Computed values

gallium arsenide (GaAs) (space group P42/mnm) by DFT-HSE06 -> theoretical minimum vertical band gap 1.317 eV [measured: GaAs (zincblende, F-43m): band gap 1.42 eV (297 K, earlier measurement quoted from literature)]